First-principles data

With HSE06 with spin-orbit coupling, we obtain for Li2BeSiSe4 (#82) a HSE06 spin splitting at the conduction band minimum of 0.000 meV, a coefficient of the k-linear term in the conduction-band-edge spin splitting calculated with HSE06 of 0.00 eV Å, a proportion of Rashba-type spin texture at the CB edge calculated with HSE06 of 0.00 %, a ΔE_valley (VBM, HSE06) of 0.000 meV and a HSE06+SOC band gap indirectness (E_dir − Eg) of 0.00 eV. Calculations on CaRhSn2 (#63) with r²SCAN yield a magnetic moment of 0.0 Bohr magnetons per atom. Calculations on HgBe7Te8 (#1) with r²SCAN yield a modulus of rigidity of 36 GPa and an E of 90 GPa. Calculations on Y2AlCr2F15 (#32) with r²SCAN (remark: the magnetic order is undecided) yield a magnetic moment of 0.0 Bohr magnetons per atom. With r²SCAN+rVV10, we obtain for K2Zn5Te6 (P-4m2) an E_f of -0.7 eV atom⁻¹. Calculations on LiCu3 (P63/mmc) with r²SCAN yield a bulk elastic modulus of 106 GPa. When WS2 (P63/mmc) is measured, the formation enthalpy is -259.4 kJ/mol (thermochemical tables). With vdW-DF3-opt2, we obtain for 2H-WS2 (P63/mmc) an E_f of -0.9 eV atom⁻¹. Calculations on SbO2(OH) (#2) with r²SCAN+D4 yield a calculated density of 5.00 g/cm³ and an energy above the lowest-energy combination of other phases of 37 meV atom⁻¹. With r²SCAN, we obtain for Cs20ReAs3S16F8 (Amm2) a calculated density of 3.54 g/cm³, an energy above the lowest-energy combination of other phases of 61 meV atom⁻¹ and a cohesive energy per atom of 3.37 eV atom⁻¹. Calculations on the (112) surface of PrNi2Sb2 (P4/nmm) with RPBE yield an oxygen adsorption energy calculated with the RPBE functional of -0.25 eV, a RPBE Ead(CO) of -1.45 eV and a RPBE adsorption energy difference ΔE_O − ΔE_CO of 1.19 eV. With r²SCAN, we obtain for Ni3CuAl3Si (R3) a modulus of rigidity of 69 GPa and an E of 182 GPa. In the lab, BaAl2O(BO3)2 (R32) shows an optical gap of 6.19 eV. With HSE, we obtain for BaAl2O(BO3)2 (#63) a computed minimum direct band gap of 5.64 eV.